DFT results

In the lab, Mg1 O4 W1 (P2/c) shows a formation enthalpy of -2.495 eV/atom (298 K). According to r2SCAN+rVV10, Mg1 O4 W1 [#15] has a formation energy of -2.62 eV/atom.

At the r²SCAN level, Ba1 F8 Sr1 Zn2 [#82] shows a formation energy of -3.38 eV/atom.

According to r²SCAN, YCoPdSi2 [I-4m2] has a formation energy of -0.84 eV/atom.

At the r2SCAN+U level, Co1 K2 O4 Pb1 [#82] shows a formation energy of -1.38 eV/atom.

At the r2SCAN+rVV10 level, Y5RhTe4 [I4/mmm] shows a formation energy of -1.39 eV/atom.

According to r2SCAN+rVV10, Br8 K4 Tl3 [#12] has a formation energy of -1.39 eV/atom.

Experiment gives SmRh2 (Fd-3m) a formation enthalpy of -197 kJ/mol (by direct synthesis calorimetry). At the r²SCAN level, cubic Laves phase SmRh2 shows a formation energy of -0.75 eV/atom.

According to r2SCAN+rVV10, Ba2 Dy1 Pa1 S6 [#14] has a formation energy of -2.32 eV/atom.